{"compound": "cubic LiYNiSi", "space_group": "F-43m", "method": "HSE06", "ΔHf [eV atom⁻¹]": -0.6}
{"compound": "tetragonal ZrPd2Au", "space_group": "I4/mmm", "method": "PBEsol", "wavenumber of the lowest-lying optical phonon at the Brillouin zone centre (negative if imaginary) [cm⁻¹]": 124.5}
{"compound": "rhombohedral ZrHfN2", "space_group": "R-3m", "system": "lattice fixed to that of YHfN2", "method": "r2SCAN+SOC", "density of states within about 0.2 eV of the Fermi energy [states/eV per atom]": 0.333, "mean magnitude of the group velocity on the Fermi surface [10⁵ m/s]": 7.409}
{"compound": "anti-CdI2-type Ti2O", "space_group": "P-3m1", "method": "HSE12s", "V/N [Å³ per atom]": 12}
{"compound": "trigonal La3In2Ga", "space_group": "P-3m1", "method": "optB88-vdW", "remark": "doubtful: it includes the strain energy of another functional's geometry", "ΔHf [eV atom⁻¹]": -0.5}
{"compound": "tetragonal NbMoAg2Al4", "space_group": "P-4m2", "system": "lattice fixed to that of NbMoCu2Al4", "method": "HSE12s", "density of states within about 0.2 eV of the Fermi energy [states/eV per atom]": 0.382}
{"compound": "orthorhombic Ga2BAs2Sb", "space_group": "Imm2", "method": "r2SCAN-L", "calculated band gap Eg [eV]": 0.8}
{"compound": "Ta2V", "space_group": "I4/mmm", "method": "PBEsol", "ΘD (elastic) [K]": 267.1}
{"compound": "stannite Cu2MnSnSe4", "space_group": "I-42m", "system": "biaxially strained by +2% in the (001) plane", "method": "N12", "density of states within about 0.2 eV of the Fermi energy [states/eV per atom]": 0.249, "electron spin polarization in an energy window around EF [%]": 22.37, "maximum spin magnetic moment on a single atom [μB]": 3.909, "strain energy Es [meV/atom]": 3.406, "average in-plane normal stress (+ tensile, − compressive) [GPa]": 1.272}
{"compound": "orthorhombic MnLi5", "space_group": "Cmmm", "system": "lattice fixed to that of MnPt5", "method": "r2SCAN", "calculated band gap Eg [eV]": 0.0}
{"compound": "monoclinic Rb2AuCuTe2", "space_group": "C2/m", "method": "rev-vdW-DF2", "remark": "without LO-TO splitting", "highest-frequency Γ mode without LO–TO splitting [cm⁻¹]": 263}
{"compound": "monoclinic HfS3", "space_group": "P21/m", "method": "TASK", "calculated band gap Eg [eV]": 1.9, "experimental value": "band gap 2.45 eV (monoclinic P2_1/m, single crystal, UV-VIS absorption)"}
{"compound": "rhombohedral Zr3Co4Zn", "space_group": "R-3m", "method": "r2SCAN", "V/N [Å³ per atom]": 15}
{"compound": "tetragonal MgPt2Ga", "space_group": "I4/mmm", "method": "PET-OMat-S (machine-learned potential)", "V/N [Å³ per atom]": 15}
{"compound": "wurtzite AlP", "space_group": "P63mc", "system": "+2% biaxial strain in the (0001) plane", "method": "PBEsol on HSE06 bands+SOC", "spherically averaged electron mobility μn (300 K) [cm²/Vs]": 298.0, "electron mobility μn (avg. in strained plane, T = 300 K) [cm²/Vs]": 384.7, "electron mobility perpendicular to the strained plane at 300 K [cm²/Vs]": 124.5, "directionally averaged hole mobility at 300 K [cm²/Vs]": 180.6, "mean mobility of holes parallel to the strained plane at 300 K [cm²/Vs]": 94.20, "μp normal to the strained plane at 300 K [cm²/Vs]": 353.3, "experimental value": "unstrained AlP (F-43m): electron mobility 80 cm²/(V s) (295 K, Hall mobility)"}
{"compound": "tetragonal TiTaN", "space_group": "P4/nmm", "method": "r2SCAN", "remark": "doubtful", "ħω_p,c [eV]": 2.682}